Calculated properties

[MACE-MPA-0 (machine-learned potential)] Bi₂GeN (P6₃/mmc, hexagonal): formation energy per atom = 0.6 eV/atom
[DFT-r2SCAN] chalcopyrite CdSiAs2 (I-42d): formation energy per atom = -0.2 eV/atom [experiment: formation enthalpy = -74.5 kJ/mol]
[SG4] NbCu₃Al (Cmcm, orthorhombic): formation energy per atom = -0.1 eV/atom
[DFT-r2SCAN] Li₃MgAl₄ (P-4m2, tetragonal): formation energy per atom = -0.1 eV/atom
[DFT-r2SCAN] Cd₅HgSTe₅ (Pmm2, orthorhombic): formation energy per atom = -0.5 eV/atom
[WC] CdMnO3 (I4/mcm) (remark: not the ground state; doubtful: it includes the strain energy of another functional's geometry): formation energy per atom = -1.5 eV/atom
[PET-OMAD-S (machine-learned potential)] Cu₂BiScSe₄ (Amm2, orthorhombic): formation energy per atom = -0.5 eV/atom
[rSCAN] Cs₂BaCd₂Te₄ (C2/m, monoclinic) (remark: doubtful: it includes the strain energy of another functional's geometry): formation energy per atom = -1.2 eV/atom
[SCAN+rVV10] Pb₃SeO₆ (R-3, rhombohedral): formation energy per atom = -1.1 eV/atom
[DFT-PBEsol] Ni5Cu3 (Cmmm): formation energy per atom = 0.0 eV/atom
[DFT-PBEsol] RbKNaCuF₆ (F-43m, cubic): formation energy per atom = -2.3 eV/atom
[MACE-MPA-0 (machine-learned potential)] AgAu₅Cu (Imm2, orthorhombic): formation energy per atom = 0.0 eV/atom
[DFT-r2SCAN] InSnBi (Cm, monoclinic) (remark: doubtful: it includes the strain energy of another functional's geometry): formation energy per atom = 0.1 eV/atom
[MS2] Ga₅Al₃Te₃Se₅ (P3m1, trigonal) (remark: doubtful: it includes the strain energy of another functional's geometry): formation energy per atom = -0.5 eV/atom
[vdW-DF2] MgCd2Cl6 (C2/m) (remark: doubtful: it includes the strain energy of another functional's geometry): formation energy per atom = -1.6 eV/atom
[DFT-r2SCAN] CrAl₄ (I4/m, tetragonal), ferromagnetic (remark: doubtful: it relaxed to a cell whose proportions differ from the given one's by over 8%): formation energy per atom = -0.1 eV/atom [experiment: CrAl4 (ε): formation enthalpy = -85.9 kJ/mol]
[PBEsol+D3(BJ)] NaTlHg₂Sb₂ (P-3m1, trigonal) (remark: doubtful: it includes the strain energy of another functional's geometry): formation energy per atom = -0.1 eV/atom
[DFT-r2SCAN] MnIr₇ (I4/mmm, tetragonal): formation energy per atom = -0.1 eV/atom
[DFT-HSE06] Zr₃TaPt₄Pd₈ (I4/mmm, tetragonal): formation energy per atom = -0.9 eV/atom
[DFT-PBEsol] Mg3RuPd2InGe2 (Amm2): formation energy per atom = -0.4 eV/atom
[WC] AuSn (P4/mmm): formation energy per atom = -0.1 eV/atom [experiment: AuSn (P63/mmc): formation enthalpy = -30.5 kJ/mol (at 273 K, by metal solution calorimetry)]
[DFT-HSE06] IrSn (Pm-3m, cubic): formation energy per atom = 0.0 eV/atom
[DFT-PBEsol] Mg₅SSeTe₃ (R3m, rhombohedral): formation energy per atom = -1.0 eV/atom
[PET-OMat-S (machine-learned potential)] Co5Al6 (Immm): formation energy per atom = -0.5 eV/atom
[rSCAN] Cd3PbSe4 (Pm-3m) (remark: doubtful: it includes the strain energy of another functional's geometry): formation energy per atom = -0.6 eV/atom
[DFT-PBEsol] In₄NPSb₂ (P3m1, trigonal): formation energy per atom = 0.1 eV/atom
[MACE-MPA-0 (machine-learned potential)] Pd₃Te₈ (R-3, rhombohedral): formation energy per atom = -0.3 eV/atom
[DFT-HSE06] RbCdBiBr6 (P312): formation energy per atom = -1.2 eV/atom
[PBE+U] Pb₂CdV₆O₁₈ (R3m, rhombohedral): formation energy per atom = -2.1 eV/atom
[DFT-r2SCAN] MgBe₄SSe₄ (R3m, rhombohedral): formation energy per atom = -1.0 eV/atom
[DFT-r2SCAN] Sr₂MgTe₃ (P-3m1, trigonal), 17% unlike-species pairs, P3m1 ordering: formation energy per atom = -1.6 eV/atom
[DFT-PBEsol] Fe₁₄CoNi (I4/mmm, tetragonal): formation energy per atom = 0.0 eV/atom